Computed values

Formula & Symmetry & System & Method & Result & measured \\
\hline
Ni$_2$BC & P2$_1$/m, No. 11 & - & r2SCAN & ρ 7.238 g/cm³; ⟨d$_{NN}$⟩ 1.807 Å & - \\
C$_7$Br$_5$N & Pc, No. 7 & - & HSE06+D3 & ρ 2.809 g/cm³; ⟨d$_{NN}$⟩ 1.523 Å; a-axis lattice constant 4.185 Å; lattice parameter b 8.312 Å; c-axis lattice parameter 17.37 Å; β (conventional cell) 103.2 ° & - \\
ZrNbTa$_2$Ge$_2$ & P4mm, No. 99 & - & r2SCAN & ρ 10.67 g/cm³; ⟨d$_{NN}$⟩ 2.725 Å; a-axis lattice constant 3.811 Å; c-axis lattice parameter 7.408 Å; mean Ta-site bond distance (CN = 8) 2.725 Å & - \\
SnPbSSe & Pm, No. 6 & - & rev-vdW-DF2 & ρ 6.742 g/cm³; ⟨d$_{NN}$⟩ 2.754 Å; a-axis lattice constant 4.369 Å; lattice parameter b 4.213 Å; c-axis lattice parameter 11.69 Å; β (conventional cell) 90.05 ° & - \\
SrAl$_2$ZrO$_6$ & R32, No. 155 & - & r2SCAN & ρ 5.343 g/cm³; ⟨d$_{NN}$⟩ 1.958 Å; a-axis lattice constant 5.262 Å; c-axis lattice parameter 12.78 Å; mean Sr-site bond distance (CN = 12) 2.653 Å & - \\
carbon dioxide-III & Cmce, No. 64 & - & HSE06+D3 & ρ 1.607 g/cm³; ⟨d$_{NN}$⟩ 1.162 Å; c-axis lattice parameter 6.561 Å; average distance from the O site to the atoms in its nearest-neighbour shell 1.162 Å & CO2 (cubic, Pa-3): density 1.56 g/cm³ (194 K) \\
PbMgYTaO$_6$ & F$\bar{4}$3m, No. 216 & - & HSE06 & ρ 8.048 g/cm³; ⟨d$_{NN}$⟩ 2.128 Å; a-axis lattice constant 7.900 Å; mean Pb-site bond distance (CN = 12) 2.793 Å & - \\
La$_2$TiNiO$_6$ & R$\bar{3}$, No. 148 & - & r2SCAN & ρ 6.626 g/cm³; ⟨d$_{NN}$⟩ 2.052 Å; a-axis lattice constant 5.587 Å; c-axis lattice parameter 13.36 Å; mean Ti-site bond distance (CN = 6) 1.954 Å & - \\
AuPd$_5$Sn$_6$ & P$\bar{3}$m1, No. 164 & - & r2SCAN & ρ 9.685 g/cm³; ⟨d$_{NN}$⟩ 2.750 Å; a-axis lattice constant 4.114 Å; c-axis lattice parameter 16.86 Å; mean Pd-site bond distance (CN = 8) 2.759 Å & - \\
ErPdBi & F$\bar{4}$3m, No. 216 & - & PBEsol & ρ 10.93 g/cm³; ⟨d$_{NN}$⟩ 2.877 Å; a-axis lattice constant 6.644 Å; mean Bi-site bond distance (CN = 4) 2.877 Å & a = 6.595 Å (300 K, powder X-ray diffraction) \\
TaCo$_2$ & Fd$\bar{3}$m, No. 227 & - & PBEsol & ρ 13.54 g/cm³; ⟨d$_{NN}$⟩ 2.484 Å; a-axis lattice constant 6.643 Å; mean Ta-site bond distance (CN = 16) 2.785 Å & a = 6.761 Å (C15, 298 K); TaCo2 (α, MgZn2 type, P63/mmc): density 12.73 g/cm³ (X-ray density, X-ray diffraction) \\
PbSnZnTe$_3$ & Imm2, No. 44 & - & r2SCAN & ρ 7.065 g/cm³; ⟨d$_{NN}$⟩ 2.967 Å; a-axis lattice constant 4.324 Å; lattice parameter b 6.347 Å; c-axis lattice parameter 13.26 Å; mean Zn-site bond distance (CN = 6) 2.987 Å & - \\
Cr7Ge & Pm-3 & - & r2SCAN & ρ 7.778 g/cm³; ⟨d$_{NN}$⟩ 2.311 Å; a-axis lattice constant 4.534 Å; average distance from the Cr site to the atoms in its nearest-neighbour shell 2.621 Å & - \\
In3SiCP2N & Pm & - & r2SCAN & ρ 5.213 g/cm³; ⟨d$_{NN}$⟩ 2.154 Å; a-axis lattice constant 6.233 Å; lattice parameter b 3.585 Å; c-axis lattice parameter 6.564 Å; β (conventional cell) 90.73 ° & - \\
C8H10ClNO & P-1 & - & HSE06+D3 & ρ 1.446 g/cm³; ⟨d$_{NN}$⟩ 1.165 Å; a-axis lattice constant 5.106 Å; lattice parameter b 8.930 Å; c-axis lattice parameter 9.287 Å; mean Cl-site bond distance (CN = 2) 2.069 Å & - \\
AlInSe$_2$ & R3m, No. 160 & - & r2SCAN & ρ 5.331 g/cm³; ⟨d$_{NN}$⟩ 2.733 Å; a-axis lattice constant 3.742 Å; c-axis lattice parameter 23.11 Å; mean Al-site bond distance (CN = 6) 2.577 Å & - \\
CaAgAs$_2$ & P4/nmm, No. 129 & - & PBEsol & ρ 6.036 g/cm³; ⟨d$_{NN}$⟩ 2.798 Å; a-axis lattice constant 4.024 Å; c-axis lattice parameter 10.12 Å; average distance from the As site to the atoms in its nearest-neighbour shell 3.095 Å & - \\
TaNb$_3$As$_2$Sb$_2$ & Cm, No. 8 & - & r2SCAN & ρ 9.158 g/cm³; ⟨d$_{NN}$⟩ 2.663 Å; a-axis lattice constant 12.49 Å; lattice parameter b 3.570 Å; c-axis lattice parameter 7.232 Å; β (conventional cell) 106.3 ° & - \\
calcium peroxide & I4$_1$/amd, No. 141 & - & r2SCAN & ρ 2.377 g/cm³; ⟨d$_{NN}$⟩ 2.025 Å; a-axis lattice constant 3.691 Å; c-axis lattice parameter 14.78 Å; minimum Ca–neighbor distance d$_{min}$ 2.168 Å & CaO2 (I4/mmm): density 3.23 g/cm³ \\
indium selenide chloride & Pmmn, No. 59 & - & HSE06+D3 & ρ 4.797 g/cm³; ⟨d$_{NN}$⟩ 2.611 Å; a-axis lattice constant 3.789 Å; lattice parameter b 5.579 Å; c-axis lattice parameter 7.509 Å; mean In-site bond distance (CN = 6) 2.684 Å & InSeCl (CdCl2 type, R-3m): density 4.52 g/cm³ (experimental density, not X-ray) \\
Cu$_2$SnTe$_3$ & Cc, No. 9 & Cc configuration & r2SCAN & ρ 6.058 g/cm³; ⟨d$_{NN}$⟩ 2.607 Å; a-axis lattice constant 7.501 Å; lattice parameter b 12.97 Å; c-axis lattice parameter 7.515 Å; β (conventional cell) 109.5 ° & Cu2SnTe3 (cubic, F-43m): density 6.28 g/cm³ (calculated from X-ray cell) \\
Rh$_3$Ni$_3$Cu & Cm, No. 8 & - & r2SCAN & ρ 10.58 g/cm³; ⟨d$_{NN}$⟩ 2.544 Å; a-axis lattice constant 8.542 Å; lattice parameter b 2.627 Å; c-axis lattice parameter 7.697 Å; β (conventional cell) 94.86 ° & - \\
CaIrIn$_2$ & Cmcm, No. 63 & - & r2SCAN & ρ 8.534 g/cm³; ⟨d$_{NN}$⟩ 2.820 Å; a-axis lattice constant 4.255 Å; lattice parameter b 10.52 Å; c-axis lattice parameter 8.032 Å; mean Ca-site bond distance (CN = 13) 3.331 Å & - \\
Y$_3$PdMg$_2$ & P4/mmm, No. 123 & - & r2SCAN & ρ 4.609 g/cm³; ⟨d$_{NN}$⟩ 3.160 Å; a-axis lattice constant 3.644 Å; c-axis lattice parameter 11.44 Å; mean Mg-site bond distance (CN = 14) 3.469 Å & - \\
K2TlScCl6 & P4/mmm & - & r2SCAN & ρ 2.706 g/cm³; ⟨d$_{NN}$⟩ 2.773 Å; a-axis lattice constant 5.486 Å; c-axis lattice parameter 11.02 Å; mean K-site bond distance (CN = 12) 3.921 Å & - \\
KCdBiBr$_6$ & P312, No. 149 & - & HSE06 & ρ 4.124 g/cm³; ⟨d$_{NN}$⟩ 2.870 Å; a-axis lattice constant 7.323 Å; c-axis lattice parameter 7.281 Å; mean K-site bond distance (CN = 6) 3.369 Å & - \\
Mg$_6$GeO$_8$ & Fm$\bar{3}$m, No. 225 & (001)-plane biaxial strain: -1.6% & HSE06 & ρ 3.995 g/cm³; ⟨d$_{NN}$⟩ 1.985 Å; shortest Mg–X distance (X in the first shell) 2.061 Å; d$_{max}$ from Mg to its first coordination shell 2.125 Å; strain along the (001) plane normal 1.135 % & - \\
Ti$_4$NbW$_3$Cu$_4$ & P$\bar{1}$, No. 2 & - & r2SCAN & ρ 10.20 g/cm³; ⟨d$_{NN}$⟩ 2.638 Å; a-axis lattice constant 6.329 Å; lattice parameter b 6.329 Å; c-axis lattice parameter 9.404 Å & - \\
Hf$_{10}$Si$_6$C & P$\bar{3}$1m, No. 162 & - & r2SCAN & ρ 11.15 g/cm³; ⟨d$_{NN}$⟩ 2.564 Å; a-axis lattice constant 7.833 Å; c-axis lattice parameter 5.511 Å; average distance from the Hf site to the atoms in its nearest-neighbour shell 2.692 Å & - \\
Pb$_3$SnSeTe$_2$S & C2, No. 5 & - & HSE06 & ρ 7.336 g/cm³; ⟨d$_{NN}$⟩ 2.945 Å; a-axis lattice constant 8.804 Å; lattice parameter b 18.15 Å; c-axis lattice parameter 7.659 Å; β (conventional cell) 125.1 ° & - \\
Cd$_2$HgZnS$_4$ & P1, No. 1 & - & r2SCAN & ρ 5.353 g/cm³; ⟨d$_{NN}$⟩ 2.440 Å; a-axis lattice constant 7.782 Å; lattice parameter b 7.822 Å; c-axis lattice parameter 8.169 Å & - \\
TaTiVWS$_8$ & P2/m, No. 10 & - & r2SCAN+D3(BJ) & ρ 5.366 g/cm³; ⟨d$_{NN}$⟩ 2.409 Å; a-axis lattice constant 5.777 Å; lattice parameter b 3.324 Å; c-axis lattice parameter 11.60 Å; β (conventional cell) 90.15 ° & - \\